Computed values

Ba4InNbO8 in C2/m, at 12 GPa | DFT (PBE) | calculated E_gap 2.3 eV
beta-InSe in P63/mmc, -4.5% biaxial strain in the (0001) plane | DFT (LDA) | calculated E_gap 1.1 eV [experimental value: InSe (P63/mmc): band gap = 1.34 eV (as the energy of the lowest free exciton, at 17 K, by optical absorption, on a single crystal)]
Cs2LiSbI6 in Fm-3m, #225 | WC | calculated E_gap 1.6 eV
LaNdO3 in P3m1, #156, -1% (0001) biaxial strain | DFT (PBE) | calculated E_gap 0.6 eV